Computed values

According to vdW-DF3-opt2, Au₂La₃As₄ (C2/m, monoclinic) (remark: doubtful: it includes the strain energy of another functional's geometry) has a ΔH_f of -1.0 eV atom⁻¹.

According to SCAN+rVV10, GaMgSr (Pnma, orthorhombic) (remark: doubtful: it includes the strain energy of another functional's geometry) has a ΔH_f of -0.4 eV atom⁻¹.

According to HISS, a (0001) slab of Ag₃Mg (thickness of about 7 Å, with substitution of the outermost Ag by Cd) has a mean density of states in a window of roughly ±0.2 eV centred on E_F of 0.369 states/eV per atom.

According to PET-OMAD-S (machine-learned potential), LaRuIrP2 (P4/nmm) (remark: without LO-TO splitting) has a maximum zone-center phonon frequency (no LO-TO splitting) of 359 cm-1.

According to r²SCAN, a Cd₃SeTe₂(010) slab (Cc, monoclinic) (thickness t = 6.7 Å) has a surface energy γ of 0.3 J/m2.

According to PET-OMAD-S (machine-learned potential), neutral palladium on the titanium site in Pd₃TiSr₂As₄ (P-4m2, tetragonal) (40-atom supercell, referenced to the pure elements) has a defect formation enthalpy ΔH_f of 0.6 eV.

According to r²SCAN+SOC, Ga substituting for In (site 1 of 2) in Au12CuIn3 (P4/mmm) (1 in 6) (remark: doubtful: it includes the strain energy of another functional's geometry) has a substitution energy of 0.4 eV.

According to r²SCAN, a cobalt substitutional on copper in stannite SnCdCu₂S₄ (site fraction 1/8) has a unit-cell edge length a of 5.591 Å, a c of 10.90 Å, an average bond length at the dopant site (4 nearest neighbors) of 2.292 Å and a volumetric strain based on volume per atom of 0.527 %.

According to LDA, a thallium substitutional on lead (3-fold site) in red lead (Pb₃O₄) (site fraction 1/12) (remark: doubtful: it includes the strain energy of another functional's geometry) has a substitution energy of 1.9 eV.

At the r²SCAN+rVV10 level, Ca2AgC (Cmcm) shows a mean density of states in a window of roughly ±0.4 eV centred on E_F of 0.601 states/eV per atom.

According to rVV10, a neutral tungsten-site vacancy (site 2 of 3) in SnW₃S₇Se (P3m1, trigonal) (calculated in a cell of 36 atoms) has a mean density of states in a window of roughly ±0.4 eV centred on E_F of 0.128 states/eV per atom.

According to HSE06, a lanthanum substitutional on calcium in Zn₃RuCa₂ (R-3m, rhombohedral) (site fraction 1/8) has a mean density of states in a window of roughly ±0.4 eV centred on E_F of 0.433 states/eV per atom.

At the PBEsol level, Au₂RbCsS₄ (P4/m, tetragonal) (remark: doubtful) shows a hole effective mass m_h* harmonically averaged over directions of 0.783 m₀.

At the PBEsol level, a (10-10) film of Y3Rh2Au3 (about 12 Å thick (on the ordered crystal's own axes)) shows a theoretical E_gap of 0.0 eV.

According to r²SCAN, Ni substituting for Zn (site 2 of 2) in MgRh4Zn2Ge (P4/mmm) (1 in 8) has a unit-cell edge length a of 4.241 Å, a c of 6.033 Å, an average bond length at the dopant site (8 nearest neighbors) of 2.619 Å and a volumetric strain based on volume per atom of -0.375 %.

At the HSE06 level, Na6AsBi (P-6m2) shows an average volume per atom of 28 Å³/atom.

At the SG4 level, a molybdenum substitutional on tungsten in W₄HfO₁₂ (I4/mmm, tetragonal) (site fraction 1/16) shows a mean density of states in a window of roughly ±0.4 eV centred on E_F of 0.288 states/eV per atom.

At the HSE06+D3 level, Sn₂S₃Se (P-1, triclinic) shows a theoretical minimum vertical band gap of 1.872 eV.

At the TM level, a (001) slab of In₂ZnSc (~7 Å thick ({0001} of the parent hexagonal lattice), outermost In replaced by Hg) shows an electron work function of 3.9 eV.

According to PBEsol, HgCd₄SeTe₄ (P1, triclinic) (remark: doubtful: the gap is so narrow that the bands may be inverted) has a hole effective mass m_h* harmonically averaged over directions of 0.075 m₀.

At the PET-OMAD-S (machine-learned potential) level, AlIn₄P₂As₃ (Cm, monoclinic) shows a θ_D from the mean sound velocity of 271.1 K.

According to HSE06, a neutral Se vacancy in Na3NbSe4 (I-43m) (32-atom cell) has a theoretical largest energy gap near the Fermi level of 1.200 eV, a theoretical HOMO-LUMO energy gap ΔE_HL of 0.494 eV, a net spin magnetisation per cell of 2 μB and a largest single-site spin moment (m_max) of 1.289 μB.

At the PBEsol level, the (100) surface of BaMgCu (P4/nmm) (4.3 Å film) shows an electron work function of 2.5 eV.

At the TASK level, the (11-20) surface of KIrSe2 (R-3m) (7.7 Å film) shows a theoretical E_gap of 0.9 eV.

At the r²SCAN level, MgGe₂O₅ (Pbam, orthorhombic) shows an average volume per atom of 10 Å³/atom.

According to r²SCAN+D3(BJ), Y substituting for Sc in wolframite-type ScNbO4 (P2/c) (1 in 4) has a substitution energy of -0.2 eV.

According to PBEsol, AlB2-type WB₂ has an average volume per atom of 9 Å³/atom. In the lab, WB2 (P6/mmm) shows a volume of 8.03 Å³/atom (diffraction).

At the PBEsol level, In₃Sr₂ (Fdd2, orthorhombic) shows a ΔH_f of -0.5 eV atom⁻¹.

At the PBEsol level, a NiPtFe(001) slab (C2, monoclinic) (thickness t = 10.6 Å) shows an electron work function of 5.2 eV.

At the PBEsol level, SrLaGe4 (I-4m2) shows an average volume per atom of 24 Å³/atom.

At the r²SCAN+D3(BJ) level, a bismuth substitutional on selenium (site 2 of 3) in Rb₂Sb₂SSe₃ (P1, triclinic) (site fraction 1/12) shows a net spin magnetisation per cell of 1 μB and a largest single-site spin moment (m_max) of 0.347 μB.

According to r²SCAN, a FeVTi₂(110) slab (P4/mmm, tetragonal) (thickness t = 6.2 Å) (remark: doubtful) has a net spin moment of 0.4 μB per atom.